Simulation summary

[DD-RSH-CAM with spin-orbit coupling] BIBO (bismuth triborate): calculated band gap = 6.5 eV [measured: band gap 4.55 eV (single crystal)]
[hybrid DFT (HSE06)] KCu3Te2 [C2/m, monoclinic]: calculated band gap = 1.4 eV